First-principles data

(10-11)-oriented hexagonal Ti2ZnN surface (space group No. 194), top layer a half-occupied layer of N, then Zn; DFT-r2SCAN; surface energy γ 1.9 J m⁻²
BaTeO4 (space group P21/c), (10-2) surface, ending in BaO over O; DFT-r2SCAN; surface energy γ 0.6 J m⁻²
orthorhombic HfO2 (space group No. 29), Zr_{Hf}-V_{Hf}; DFT-HSE06 (remark: Zr_Hf–v_Hf(0) has rearranged away from the named sites; the host may rearrange around Zr_Hf–v_Hf(0); Zr_Hf–v_Hf can rearrange into a lower defect); total magnetization for charge state q = 0 0 Bohr magnetons
wurtzite BeSe (space group No. 186), Br_{Se} center; r2SCAN with HSE06 band edges; zero-phonon energy for hole capture at a centre of charge -1 2.68 eV; E_rel (h⁺ capture at q = -1) 1.01 eV; mean energy of the phonons coupled to hole capture by a centre of charge -1 54 meV; classical hole capture barrier from the configuration coordinate diagram (initial charge -1) 0.68 eV; emission peak energy for radiative hole capture in charge state -1 1.66 eV; FWHM at 300 K of the luminescence from hole capture by a centre of charge -1 0.62 eV
(10-1)-oriented monoclinic BiSnBS4 surface (space group No. 4), top layer SnS, then 2 S; r2SCAN+rVV10; perpendicular relaxation of the outermost sulfur atoms away from the slab's central plane 0.03 angstrom; perpendicular relaxation of the outermost tin atoms away from the slab's central plane -0.05 angstrom
GaN, O_{N}-F_{i}; DFT-HSE06 (remark: shallow levels aren't counted); minimum stable defect charge q 0 e
NaBS2 (space group R-3c), (10-11) surface, ending in S over BS, from the bulk band edges; DFT-HSE06; EA 3.0 eV
(110)-oriented orthorhombic ordered GeSe0.5S0.5 surface (space group No. 26), top layer SeS, then Ge, from the bulk band edges; DFT-HSE06; ionization potential (IP) 5.6 eV; vs measured: GeSe0.5S0.5 (alloy, Pnma): ionisation energy = 5.6 eV (XPS)
monoclinic Y3ONS2 (space group No. 12), S_{O} center; r2SCAN with HSE06 band edges; trap level E_t − E_v (2+/+) 0.21 eV; trap depth E_c − E_t (2+/+) 3.02 eV; trap level E_t − E_v (+/0) 0.64 eV; trap depth E_c − E_t (+/0) 2.60 eV
Ni1.5Cu1.5Pt (space group No. 221), random alloy; DFT-r2SCAN; volume 12 Å3/atom
rock-salt CaO (space group Fm-3m), Cl on O's site; DFT-HSE06 (remark: further charges may be stable); trap level E_t − E_v (+/0) 5.27 eV; trap depth E_c − E_t (+/0) 0.04 eV
(001)-oriented o-SiP2 surface (space group No. 62), top layer P, then 2 P, from the bulk band edges; r2SCAN+rVV10; ionization potential (IP) 5.8 eV